{"compound": "Ga4SbAsBi2", "space_group": "I-4", "method": "PBEsol", "bulk modulus [GPa]": 50}
{"compound": "SrAg2Se2", "space_group": "I4/mmm", "method": "r2SCAN", "electron effective mass [m₀]": 0.13}
{"compound": "Ti6Ga2O", "space_group": "P-3m1", "method": "MACE-MPA-0 (machine-learned potential)", "volume [Å3/atom]": 15.0}
{"compound": "KRhTe2", "space_group": "P-3m1", "method": "SCAN+rVV10", "electron effective mass [m₀]": 0.27}
{"compound": "ZrCu2Zn", "space_group": "Fm-3m", "method": "vdW-DF-C09", "volume [Å3/atom]": 14.1, "observed": "volume 14.75 Å³/atom (diffraction)"}
{"compound": "Fe2CoPt6Ni3", "space_group": "C2/m", "method": "r2SCAN", "N(E) within ~0.4 eV of EF [states/eV per atom]": 0.649, "DOS spin polarization near EF [%]": -54.50, "maximum local spin moment [Bohr magnetons]": 3.473, "mixing enthalpy with respect to P4/mmm FePt2Ni and P4/mmm CoPt2Ni [meV per atom]": -1.058}
{"compound": "W", "space_group": "P6/mmm", "method": "LDA", "volume [Å3/atom]": 15.8, "observed": "W (Im-3m): volume 15.85 Å³/atom (diffraction)"}
{"compound": "BaSrGa4S4Se4", "space_group": "C222", "system": "under 4 GPa pressure", "method": "r2SCAN", "volume [Å3/atom]": 24.3}
{"compound": "TiCoAl", "space_group": "I4mm", "system": "-0.5% uniaxial deformation along [001]", "method": "HSE06", "theoretical bandgap energy [eV]": 0.00}
{"compound": "BePb3S4", "space_group": "I-42m", "method": "HLE17", "electron effective mass [m₀]": 1.05}
{"compound": "ZnSiSb2", "space_group": "I-42d", "method": "r2SCAN", "lowest zone-center optical phonon frequency (negative if imaginary) [cm⁻¹]": 60.26, "directionally averaged lattice thermal conductivity κL at 300 K [W/(m K)]": 20.60, "in-plane (⊥ c) lattice thermal conductivity at 300 K [W/(m K)]": 20.79, "lattice thermal conductivity parallel to c (300 K) [W/(m K)]": 20.22, "average κL at 300 K (isotopically pure) [W/(m K)]": 21.20}
{"compound": "YAlSi", "space_group": "P-62m", "method": "optB88-vdW", "N(E) within ~0.2 eV of EF [states/eV per atom]": 0.337}
{"compound": "GeSiO4", "space_group": "Cmmm", "system": "+2% biaxial strain in the (001) plane", "method": "r2SCAN", "longest Ge bond length in the first coordination shell [Å]": 1.970, "out-of-plane strain ε⊥ for the (001) orientation [%]": -1.040}
{"compound": "BaMgZn2Ge2", "space_group": "C2/m", "method": "r2SCAN+D3(BJ)-ATM", "N(E) within ~0.4 eV of EF [states/eV per atom]": 0.175}
{"compound": "BaAu2GeTe4", "space_group": "I222", "method": "PBEsol", "remark": "doubtful: it relaxed to a cell whose proportions differ from the given one's by over 8%", "enthalpy of formation [eV atom⁻¹]": -0.46}
{"compound": "Cr7Ge", "space_group": "Pm-3", "method": "PBEsol", "lowest zone-center optical phonon frequency (negative if imaginary) [cm⁻¹]": 163.5}
{"compound": "Zn2Cd2Se3Te", "space_group": "Pm", "method": "SCAN", "mh* (harmonic average over directions) [m₀]": 0.240}
{"compound": "K3NaCl4", "space_group": "Cmmm", "method": "PBEsol", "remark": "without LO-TO splitting", "highest phonon wavenumber at q = 0 (without LO–TO splitting) [cm⁻¹]": 174}
{"compound": "Be2Si2BiSb3", "space_group": "C2", "method": "r2SCAN", "volume [Å3/atom]": 25.2}
{"compound": "ZnSnSSe", "space_group": "Cm", "method": "r2SCAN", "electron effective mass [m₀]": 0.57}
{"compound": "GaAl4N5", "space_group": "Immm", "system": "+3% uniaxial deformation along [010]", "method": "HSE06", "theoretical bandgap energy [eV]": 4.21}
{"compound": "BaSrCa2Sb2O", "space_group": "I4mm", "method": "MACE-MPA-0 (machine-learned potential)", "remark": "without LO-TO splitting", "highest phonon wavenumber at q = 0 (without LO–TO splitting) [cm⁻¹]": 284}
{"compound": "Zr3In", "space_group": "Pmmm", "method": "PBEsol", "resistivity ρ at 300 K [micro-ohm cm]": 51.0}
{"compound": "CdF2", "space_group": "P3m1", "method": "optB86b-vdW", "theoretical minimum direct energy gap [eV]": 2.765, "observed": "CdF2 (Fm-3m): smallest direct gap 8.4 eV"}